Formula & Space group & Case & Theory & Remark & Result & observed \\
\hline
SnSiGe2 & P3m1 & under +2% of biaxial strain in the (0001) plane & PBE & - & density of states within about 0.4 eV of the Fermi energy 0.097 states/eV per atom & - \\
CdZnO2 & R-3m & - & r²SCAN & doubtful: the average over energy may be far from the value at the Fermi level itself, and can even change the other way & density of states within about 0.4 eV of the Fermi energy 0.007 states/eV per atom & - \\
Li15Si4 & I-43d & neutral Si interstitial, 38-atom cell & PBE & - & density of states within about 0.4 eV of the Fermi energy 0.161 states/eV per atom & - \\
KFeF3 & I4/mcm & neutral O interstitial, 30-atom cell & LDA & - & density of states within about 0.4 eV of the Fermi energy 0.559 states/eV per atom; degree of spin polarisation around EF -98.33 %; net spin magnetic moment per cell 26 μB; largest local magnetic moment (spin contribution) 3.889 μB & - \\
gold & Fm3̄m, No. 225 & - & WC & - & density of states within about 0.4 eV of the Fermi energy 0.305 states/eV per atom & - \\
TiTaNbC₃ & P3̄m1, No. 164 & - & LDA & - & density of states within about 0.4 eV of the Fermi energy 0.309 states/eV per atom & - \\
ordered Hf₀.₅Zr₀.₅N & Pm, No. 6 & V_Hf⁰ defect (site 1 of 3), calculated in a cell of 24 atoms & LDA & - & density of states within about 0.4 eV of the Fermi energy 0.261 states/eV per atom & - \\
Ni₇Sn₄ & P6̄m2, No. 187 & V_Ni⁰ defect (site 2 of 4), calculated in a cell of 33 atoms & PBE & - & density of states within about 0.4 eV of the Fermi energy 0.614 states/eV per atom & - \\
Sn4SiGe5 & Imm2 & Sb substituting for Sn (site 2 of 4), 5% Sb & PBE+D3(BJ) & - & density of states within about 0.4 eV of the Fermi energy 0.124 states/eV per atom & - \\
Li₆CuAl & P6̄m2, No. 187 & Ag_Li defect (site 1 of 2), 5.56% Ag-doped & PBEsol & - & density of states within about 0.4 eV of the Fermi energy 0.366 states/eV per atom & - \\
ordered Hf₀.₅Ti₀.₅Si & P2₁/m, No. 11 & Sc_Hf defect, 12.5% Sc-doped, at a (001) biaxial strain of -0.8% (ordered structure's axes) & SCAN & - & density of states within about 0.4 eV of the Fermi energy 0.337 states/eV per atom & - \\
D022 VAl3 & I4/mmm & Si substituting for Al (site 2 of 2), 1 in 27 & LAK & - & density of states within about 0.4 eV of the Fermi energy 0.189 states/eV per atom & - \\
Pt2Si & P-62m & - & PBE & - & density of states within about 0.4 eV of the Fermi energy 0.204 states/eV per atom & - \\
ThAl₂Pt & Cmcm, No. 63 & - & LDA & - & density of states within about 0.4 eV of the Fermi energy 0.627 states/eV per atom & - \\
WAlBi & I4mm & neutral Bi-on-W antisite, 27-atom cell & PBE & - & density of states within about 0.4 eV of the Fermi energy 0.384 states/eV per atom & - \\
InGa2AsSb2 & P3m1 & Pb substituting for Ga (next to 3 As and 1 Sb), 1 in 8 & PBEsol & - & density of states within about 0.4 eV of the Fermi energy 0.151 states/eV per atom & - \\
NbW₂S₄Se₂ & Cm, No. 8 & Al_W defect (next to 3 S and 3 Se), 16.7% Al-doped & optB88-vdW & doubtful: the average over energy may be far from the value at the Fermi level itself, and can even change the other way & density of states within about 0.4 eV of the Fermi energy 0.344 states/eV per atom & - \\
O'3-sodium nickelate & - & - & r²SCAN & - & density of states within about 0.4 eV of the Fermi energy 0.098 states/eV per atom; degree of spin polarisation around EF 98.89 %; largest local magnetic moment (spin contribution) 0.834 μB & ordered moment = 1 μB (monoclinic Jahn-Teller distorted layered structure, powder, for Ni, neutron diffraction) \\
Si₃CGe₂ & I4̄m2, No. 119 & - & PBE & - & density of states within about 0.4 eV of the Fermi energy 0.065 states/eV per atom & - \\
Au₃Mg₂ & P3̄m1, No. 164 & Au_Mg⁰ defect, calculated in a cell of 30 atoms & PBEsol & - & density of states within about 0.4 eV of the Fermi energy 0.314 states/eV per atom & - \\
RuIrBr₆ & P3̄1m, No. 162 & V_Br⁰ defect, calculated in a cell of 24 atoms & PBE+D3(BJ) & - & density of states within about 0.4 eV of the Fermi energy 0.510 states/eV per atom & - \\
LiYCu₄ & F4̄3m, No. 216 & Oᵢ⁰ defect, calculated in a cell of 24 atoms & LDA & - & density of states within about 0.4 eV of the Fermi energy 0.431 states/eV per atom & - \\
Cu2Sb & P4/nmm & - & LDA & - & density of states within about 0.4 eV of the Fermi energy 0.299 states/eV per atom & - \\
ordered Ba₀.₅Sr₀.₅Rh₂Ge₂ & C2/m, No. 12 & V_Ge⁰ defect (site 1 of 2), calculated in a cell of 30 atoms & PBEsol & - & density of states within about 0.4 eV of the Fermi energy 0.375 states/eV per atom & - \\
ε-dititanium nitride & - & V_Ti⁰ defect, calculated in a cell of 24 atoms & optB88-vdW & - & density of states within about 0.4 eV of the Fermi energy 0.647 states/eV per atom & - \\
MoGaAs & Fmm2, No. 42 & Mo_As⁰ defect, +0.8% biaxial strain in the (110) plane, 27-atom supercell & PBEsol & - & density of states within about 0.4 eV of the Fermi energy 0.414 states/eV per atom & - \\
orthorhombic platinum monogermanide & - & (010) surface, 7.4 Å thick film & PBEsol & - & density of states within about 0.4 eV of the Fermi energy 0.463 states/eV per atom & - \\
geversite (platinum diantimonide) & - & V_Pt⁰ defect, calculated in a cell of 24 atoms & rev-vdW-DF2 & - & density of states within about 0.4 eV of the Fermi energy 0.366 states/eV per atom & - \\
silicon-II & - & - & WC & - & density of states within about 0.4 eV of the Fermi energy 0.351 states/eV per atom & - \\
Be₄PdZn & F4̄3m, No. 216 & In_Zn defect, substitution level 1/4 & LDA & - & density of states within about 0.4 eV of the Fermi energy 0.145 states/eV per atom & - \\
ordered HfMo₀.₅W₀.₅O₅ & Cm, No. 8 & V_Hf⁰ defect (site 1 of 2), calculated in a cell of 28 atoms & PBEsol & doubtful: the average over energy may be far from the value at the Fermi level itself, and can even change the other way & density of states within about 0.4 eV of the Fermi energy 0.049 states/eV per atom & - \\
Ni₂NH & P4̄m2, No. 115 & Oᵢ⁰ defect, calculated in a cell of 32 atoms & PBEsol & - & density of states within about 0.4 eV of the Fermi energy 0.436 states/eV per atom & - \\